compound  symmetry  experimental value  theory  remark  result
alpha-iron(III) oxide  R-3c, No. 167  volume 10.06 Å³/atom (diffraction)  vdW-DF-cx  -  volume 10 Å³/atom
Cs2HgSn3Se8  P212121  -  DFT-PBE  -  formation energy -0.6 eV/atom
argyrodite-type Ag8SiS6  Pna21, No. 33  -  DFT-PBEsol  it relaxed far from the starting structure  formation energy -0.2 eV/atom
rocksalt sodium fluoride  Fm-3m, No. 225  formation enthalpy -573.6 kJ/mol (villiaumite, 298 K)  PET-OMATPES (a learned potential that was trained on r²SCAN), at its own relaxed structure and not DFT's  -  formation energy -3.0 eV/atom